| Compound | Symmetry | Case | Method | Remark | VBM depth below vacuum [eV] | experiment |
|---|---|---|---|---|---|---|
| wurtzite SiGe (112̄0) | - | 9.9 Å layer with hydrogen surface passivation | DFT-PBE | - | 4.64 | - |
| rhombohedral HgZnTe₂ (112̄0) | R3m | 9.1 Å thick layer | DFT-PBE | - | 5.13 | - |
| monoclinic Sr₂MgB₂S₆ (100) | C2/m | 14.5 Å thick layer | RPBE | - | 4.37 | - |
| 2H delafossite copper indium oxide (112̄0) | - | 6.7 Å thick layer | DFT-PBE | - | 4.75 | - |
| monoclinic AlGaAs₂ (010) | Cm | 4.0 Å thick layer | DFT (LDA) | - | 5.83 | - |
| WMoO4 | - | sheet | PBEsol+U | - | 6.62 | - |
| monoclinic Zr₂Se₃S₃ | Pm | nanosheet, 1 ML | DFT (LDA) | doubtful | 5.39 | - |
| ferroelectric lithium niobate (112̄0) | R3c | 5.1 Å thick layer | DFT-PBE | - | 6.31 | - |
| β-H₂NiO₂ | - | nanosheet, 3-layer slab | r²SCAN+rVV10 | - | 2.83 | - |
| Y2ScAlO6 | R-3 | (11-20) surface, 10.9 Å film | DFT (LDA) | - | 6.36 | - |
| monoclinic GaAl₃As₃Sb (010) | Cm | 4.1 Å thick layer | PBE+D3(BJ) | - | 5.25 | - |
| GeSiP₂ | - | nanosheet | DFT-PBEsol | - | 5.73 | - |
| GaAlAsSb | P3m1 | (11-20) surface, 8.3 Å film | DFT-PBE | - | 5.01 | - |
| B2Te5 | I4/m | (100) surface, 8.0 Å film | DFT-PBE | - | 4.92 | - |
| monoclinic In₃Al₂GaP₃As₃ (010) | Cm | 18.4 Å thick layer | revPBE | - | 5.03 | - |
| orthorhombic WMoSe₄ | Pmma | nanosheet, 1 ML | DFT-PBE | - | 5.19 | - |
| Bi2Se3 | - | sheet | r²SCAN+rVV10 | - | 6.20 | - |
| gallium nitride | - | (101̄0) slab, ~8 Å thick | DFT (LDA) | - | 6.04 | - |
| Sn3GeS5Se3 | - | sheet | revPBE | doubtful | 5.95 | - |
| tetragonal SnSi₂Ge₃ (100) | I4̄m2 | 6.1 Å layer with hydrogen surface passivation | DFT-PBE | - | 4.52 | - |
| diamond cubic silicon (111) | - | 9.5 Å layer with hydrogen surface passivation | HSE06@PBE | - | 5.17 | - |
| Sc3Al2N5 | I4/mmm | (110) surface, 4.3 Å film | optB88-vdW | - | 3.59 | - |
| orthorhombic zirconium titanate (100) | Pmma | 3.9 Å thick layer | DFT-PBEsol | - | 7.12 | - |
| 3R-WS2 | R3m | sheet, 5 layers | PBE+D3(BJ) | doubtful | 5.14 | WS2 (R3m): ionisation energy = 5.74 eV (film, 1 layer) |